Calculated properties

## HfTa5Mn4 in P4/mmm
r2SCAN meta-GGA results
mean atomic volume: 15.2 A^3/atom

## ordered In2.5Ga0.5Sn2 in P4/mmm
r2SCAN meta-GGA results
mean atomic volume: 26.2 A^3/atom

## BaCaPtSi3 in Fmmm
r2SCAN meta-GGA results
mean atomic volume: 23.5 A^3/atom

## ZrPd6Pt in P4/mmm
r2SCAN meta-GGA results
mean atomic volume: 15.5 A^3/atom

## Sc2Ru5SiB2 in P4/mbm
r2SCAN meta-GGA results
mean atomic volume: 12.8 A^3/atom

## Na2TlVBr6 in P1
r2SCAN+U+rVV10 results
mean atomic volume: 29.8 A^3/atom

## SrNiGe in P213
r2SCAN meta-GGA results
mean atomic volume: 21.7 A^3/atom
expt.: SrNiGe (Pnma): volume 22.71 Å³/atom (293 K, diffraction)

## Rb3U2PuO9 in P-3m1
r2SCAN meta-GGA results
mean atomic volume: 16.3 A^3/atom

## CsGdBeS3 in Cmcm
r2SCAN+rVV10 results
mean atomic volume: 26.1 A^3/atom

## SrNi2Ge2 in I4/mmm
r2SCAN meta-GGA results
mean atomic volume: 17.8 A^3/atom

## Ni2Rh in Immm
r2SCAN meta-GGA results
mean atomic volume: 11.8 A^3/atom

## GaSnBi2 in P4/mmm
r2SCAN+rVV10 results
mean atomic volume: 27.6 A^3/atom

## ScW3B4 in Pmm2
r2SCAN meta-GGA results
mean atomic volume: 10.8 A^3/atom

## Sc5Co2Rh in I4/mcm
r2SCAN meta-GGA results
mean atomic volume: 18.4 A^3/atom

## MgPd3Au3 in P63/m
r2SCAN meta-GGA results
mean atomic volume: 16.3 A^3/atom

## Sc3Ga in P63/mmc
r2SCAN meta-GGA results
mean atomic volume: 21.1 A^3/atom